DFT results

formula  space group  system  theory  result  lab value
TiRuNiSi3  Pm  -  r2SCAN  volume 13.0 Å³/atom  -
Tl2AgSb  #38  -  PBEsol  density of states within about 0.2 eV of the Fermi level 0.328 states/eV per atom  -
KTaSe2  #194  -  LDA  formation energy -1.02 eV/atom  -
Ru2As3N  #6  -  r2SCAN  density of states within about 0.2 eV of the Fermi level 0.156 states/eV per atom  -
La5InSe4  I4/m  +2% uniaxial strain along [110]  PET-OMat-S (machine-learned potential)  volume 30.1 Å³/atom  -
ScHSSe  #36  -  HSE06+D3  electron effective mass 1.00 m_e  -
Ti2TaNbCo4Al4  Cm  -  SevenNet-l3i5 (machine-learned potential)  formation energy -0.42 eV/atom  -
C4H6N4O3S2  #2  (100)-plane biaxial strain: -0.5%  r²SCAN+D4  volume 10.5 Å³/atom  unstrained C4H6N4O3S2 (P-1): volume = 10.81 Å³/atom (100 K, diffraction)